Compound & Symmetry & Case & experiment & Method & Remark & Result \\
\hline
CdBa2O3 & I4/mmm & on the lattice of Sr2CdO3 & - & r²SCAN & doubtful & directional harmonic mean hole mass ⟨1/m_h*⟩⁻¹ 0.891 m0 \\
Sn2Cu3Pd4 & C2/m & +1% biaxial strain in the (100) plane & - & r²SCAN & - & atomic volume 15.2 Å³/atom \\
IrSbTe & P213 & +1% biaxial strain in the (111) plane & - & r2SCANh & - & calculated direct band gap 1.790 eV \\
Al2In2STe3 & P3m1 & +2% biaxial strain in the (0001) plane, other dimensions held & - & N12 & - & conduction-band effective mass 0.18 m0 \\
ZnHg5Se3Te3 & P3m1 & - & - & r²SCAN & - & ρ_calc 7.431 g/cm³; average nearest-neighbor distance 2.669 angstrom; unit-cell parameter a 4.453 angstrom; unit cell dimension c 21.96 angstrom; average distance from the Hg site to its 4 nearest neighbors 2.754 angstrom \\
ZrS2 & P21/m & on the lattice of CmS2 & unstrained ZrS2 (1T, P-3m1): band gap = 1.68 eV & HISS & - & calculated energy band gap 0.00 eV \\
WAu2S4 & I-42m & - & - & rev-vdW-DF2 & - & E_f -0.27 eV/atom \\
Ga3AlN4 & Amm2 & on the lattice of AlIn3N4 & Ga3AlN4 (alloy, P63mc): band gap = 3.95 eV (film, 106 nm, 300 K, spectroscopic ellipsometry) & TPSSh & - & calculated direct band gap 1.536 eV \\